formula & symmetry & case & method & remark & result & lab value \\
\hline
aluminum nitride & F-43m, cubic & +0.75% uniaxial strain along [111] & PBE & - & volume 11 Å³/atom & unstrained AlN (P63mc): volume 10.43 Å³/atom (diffraction) \\
PtNa2I6 & Fm-3m, cubic & - & PBE & - & theoretical band gap 0.2 eV & - \\
Ca3H2I4 & I4/mmm, tetragonal & at 6 GPa & PET-MAD-S 1.6 (machine-learned potential) & - & volume 30 Å³/atom & - \\
Al3Ga3In2N8 & Pm, monoclinic & -0.5% biaxial strain in the (001) plane & HSE06@PBE & - & theoretical band gap 2.3 eV & - \\
WC-type molybdenum mononitride & - & - & MS2 & doubtful: it includes the strain energy of another functional's geometry & energy relative to the P63mc structure 129.7 meV/atom & - \\
zincblende silver chloride & - & +3% uniaxial strain along [110], other dimensions held & PBE & without LO-TO splitting & highest zone-center phonon frequency 113 cm-1 & unstrained AgCl (Fm-3m): highest zone-centre phonon 105 cm⁻¹ (290 K, far-infrared reflection) \\
cubic STO & Pm-3m, cubic & +0.75% biaxial strain in the (001) plane & r²SCAN & doubtful & hole mass (harmonic mean over directions) 1.183 m_e & - \\
delta-titanium hydride & Fm-3m, cubic & at 6 GPa & PET-OMat-S (machine-learned potential) & - & lowest optical phonon at the zone centre (negative if imaginary) 1162 cm⁻¹ & - \\